Simulation summary

At the MS2 level, CrB-type NbB [Cmcm] shows a heat of formation of -0.8 eV per atom.

At the r2SCAN level, orpiment (As<sub>2</sub>S<sub>3</sub>) [P2<sub>1</sub>/c] shows a heat of formation of -0.2 eV per atom. In the lab, it shows a formation enthalpy of -91.6 kJ/mol (orpiment, 298.15 K).

At the rVV10 level, half-Heusler CoTiSb shows a heat of formation of -0.6 eV per atom.

At the vdW-DF3-opt2 level, La<sub>10</sub>OSe<sub>14</sub> [I4<sub>1</sub>/acd] shows a heat of formation of -2.2 eV per atom.

According to optB88-vdW, CdBi<sub>2</sub>S<sub>4</sub> [C2/m] has a heat of formation of -0.5 eV per atom.

According to PET-MAD (a learned potential that was trained on r²SCAN), at its own relaxed structure and not DFT's, cubic TaC has a heat of formation of -0.7 eV per atom. As measured, TaC (Fm-3m) has a formation enthalpy of -34.1 kcal/mol, or -0.739 eV/atom (298.15 K).

According to RPBE, calomel (HgCl) (remark: it relaxed far from the starting structure) has a heat of formation of -0.5 eV per atom. As measured, it has a formation enthalpy of -265.4 kJ/mol for Hg2Cl2, or -0.6877 eV/atom (298 K).

According to B3LYP, CsAg5Te3 [P42/mnm] has a heat of formation of -0.4 eV per atom.

According to PBEsol, B2 RhGd has a heat of formation of -0.7 eV per atom. Experimentally, it has a formation enthalpy of -144.8 kJ/mol (powder, direct synthesis calorimetry).

At the PBE level, Mo<sub>4</sub>GaS<sub>8</sub> [F-43m] shows a heat of formation of -0.8 eV per atom.

At the B3LYP level, Cs<sub>2</sub>TeI<sub>6</sub> [Fm-3m] shows a heat of formation of -0.9 eV per atom.

According to HSEsol, InBiBa<sub>2</sub>Se<sub>5</sub> [Cmc2<sub>1</sub>] has a heat of formation of -1.4 eV per atom.

According to r2SCAN, ThMn12-type Be<sub>12</sub>Ti has a heat of formation of -0.2 eV per atom.

According to rVV10, CeIn3 [Pm-3m] has a heat of formation of -0.4 eV per atom. As measured, CeIn3 (Pm-3m) has a formation enthalpy of -47.88 kcal/mol (AuCu3 type, 298 K, DTA).

At the optB86b-vdW level, Hg<sub>3</sub>Se<sub>2</sub>Br<sub>2</sub> [C2/m] shows a heat of formation of -0.3 eV per atom.

At the rev-vdW-DF2 level, UN [Fm-3m] shows a heat of formation of -1.5 eV per atom. In the lab, it shows a formation enthalpy of -294.6 kJ/mol (298 K).

At the LAK level, inyoite (CaB<sub>3</sub>O<sub>3</sub>(OH)<sub>5</sub>·4H<sub>2</sub>O) shows a heat of formation of -1.6 eV per atom.

At the LDA level, L21 GaVMn<sub>2</sub> shows a heat of formation of -0.2 eV per atom.

At the r²SCAN+rVV10 level, MoSi2-type Hf2Cu [I4/mmm] shows a heat of formation of -0.2 eV per atom.

At the HSE06 level, cubic Laves phase Rh<sub>2</sub>Ho shows a heat of formation of -0.9 eV per atom.

At the BLYP level, Cu<sub>3</sub>N [Pm-3m] shows a heat of formation of 0.2 eV per atom. Measurements on it find a formation enthalpy of 74.4 kJ/mol (D0_9, 298.15 K).

According to optB88-vdW, zinc-blende CuCl [F-43m] has a heat of formation of -0.6 eV per atom. Measurements on it find a formation enthalpy of -134 kJ/mol, or -0.694 eV/atom (298.15 K).

According to vdW-DF-cx, B2 NiGa [Pm-3m] has a heat of formation of -0.4 eV per atom. Experimentally, NiGa (Pm-3m) has a formation enthalpy of -91 kJ/mol (B2).

At the HSEsol level, Pb7O4(BO3)Br3 [C2/c] shows a heat of formation of -1.3 eV per atom.